DFT results

formula; symmetry; system; functional; remark; result; experiment
orthorhombic nickel germanide; Pnma; +3% uniaxial strain along [010]; r²SCAN+rVV10; -; volume 13.2 Å3/atom; unstrained NiGe (Pnma): volume 13.40 Å³/atom (diffraction)
Cd2SeTe; P4/nmm; -; LDA; -; volume 24.2 Å3/atom; -
hexagonal NiAu2Sn2; P-6m2; -; r²SCAN; -; density of states within about 0.2 eV of the Fermi energy 0.338 states/eV per atom; -
Pt2InZn; Pmmm; -; LDA; -; softest optical mode frequency at q = 0 (negative if unstable) 70.81 cm-1; -
trigonal BSeF; P3m1; -; rev-vdW-DF2; doubtful: two programs disagree under rev-vdW-DF2; κL,c(300 K) 1.679 W/m·K; -
monoclinic Ac4N2S3; C2/m; -; r²SCAN; without LO-TO splitting; top zone-centre optical mode 533 cm-1; -
TiMnRhGe; F-43m; -; LDA; -; volume 12.7 Å3/atom; -
cubic ZnCuSi; F-43m; -; PBEsol; -; ΘD (elastic) 327.2 K; -
rhombohedral BaNiLiGa; R3m; -; PET-OMat-S (machine-learned potential); -; K0 36 GPa; -
rhombohedral Mg2Cd2ZnTe5; R3m; +2.25% shear strain between [0001] and [1-100]; PBEsol; -; "mean nearest-neighbor separation 2.741 Å; shortest Mg–neighbor distance in the first coordination shell 2.768 Å; longest Mg–neighbour distance in the first coordination sphere 2.797 Å"; -
HfSnSe2Te2; P-3m1; -; rVV10; -; "density of states within about 0.2 eV of the Fermi energy 0.396 states/eV per atom; Voigt–Reuss–Hill shear modulus 11.61 GPa; Young's modulus (Voigt–Reuss–Hill average) 30.78 GPa; c11 72.44 GPa; c12 26.31 GPa; c13 13.04 GPa"; -
trigonal GaAl3AsSb3; P3m1; -1.2% uniaxial strain along [0001]; optB88-vdW; -; "elastic strain energy 1.311 meV/atom; uniaxial tensile stress (negative in compression) -1.214 GPa"; -
tetragonal SrHfAu2; P4/mmm; on the lattice of SrHfPd2; HISS; doubtful; average electron speed at the Fermi level 5.644 10⁵ m/s; -
tetragonal SrLiBi; I41md; -; PBEsol; -; "c33 68.56 GPa; c44 14.45 GPa; Poisson's ratio νH in the Hill approximation 0.246; speed of sound (longitudinal, polycrystalline) 3.110 km s⁻¹; vt (polycrystal) 1.804 km s⁻¹; ΘD (elastic) 192.8 K"; -
tetragonal Mg4CuAl; I422; -; HSE06; -; "density of states within about 0.4 eV of the Fermi energy 0.324 states/eV per atom; max. Γ phonon freq. (computed cell) 309.6 cm-1"; -
TiIr2In; P4/mmm; on the lattice of ScIr2In; LDA; -; "density of states within about 0.2 eV of the Fermi energy 0.722 states/eV per atom; average electron speed at the Fermi level 3.147 10⁵ m/s"; -
hexagonal CsLiTe; P-6m2; -; PBEsol; -; volume 36.0 Å3/atom; -
BaZn4Ge2Si; P4/mmm; -; r²SCAN; -; density of states within about 0.2 eV of the Fermi energy 0.228 states/eV per atom; -
rock salt calcium selenide; -; -; HSE06; -; calculated E_gap 3.04 eV; band gap 3.85 eV (NaCl type, single crystal, 2 K, indirect, X conduction band to Γ valence band)
NbWRhCu; Pmm2; -; PET-OMat-S (machine-learned potential); -; volume 15.0 Å3/atom; -
tetragonal Y4AgGa; P4/mmm; -; r²SCAN; -; product of resistivity and electron mean free path along the c direction 30.84 10⁻¹⁶ Ω m²; -
hexagonal yttrium(III) oxide; P-3m1; -; HSE12; -; softest optical mode frequency at q = 0 (negative if unstable) 142.8 cm-1; -
orthorhombic CuGaSTe; I212121; on the lattice of CuAlSTe; PBEsol; -; calculated lowest direct band-gap energy E_dir 0.318 eV; -
rhombohedral CsNaSn2Cl6; R3; -; B3PW91; -; calculated lowest direct band-gap energy E_dir 4.405 eV; -
tetragonal Cu4TiTe4; I-42m; at 8 GPa; r²SCAN; -; ΔV/V0 -10.03 %; -
hexagonal Sc3AgZn3Si2; P-62m; -; r²SCAN; -; "mass per unit volume 5.397 g/cc; mean nearest-neighbor separation 2.623 Å; cell length a 6.517 Å; c 4.141 Å; average of the 9 shortest interatomic distances from the Ag site 2.695 Å"; -
ZrTiTa4Mo6; C2/m; at 5 GPa; r²SCAN; without LO-TO splitting; top zone-centre optical mode 261 cm-1; -
rhombohedral Ti3VC2N2; R-3m; -; r²SCAN; -; enthalpy of formation -1.31 eV/atom; -
tetragonal ordered Mg0.5Hg0.5Te; I-42d; -; PBEsol+D3(BJ); -; softest optical mode frequency at q = 0 (negative if unstable) 17.62 cm-1; -
trigonal ordered Ga0.75Al0.25Sb; P3m1; -; r²SCAN0; -; calculated E_gap 1.60 eV; -
hexagonal Cr2AlB; P63/mmc; +1.6% uniaxial strain along [11-20]; LDA; -; "density of states within about 0.2 eV of the Fermi energy 0.844 states/eV per atom; elastic strain energy 2.232 meV/atom; uniaxial tensile stress (negative in compression) 4.169 GPa"; -
Ag2ZrF6; P-31m; -; HSE06; -; average electron effective mass 0.65 m_e; -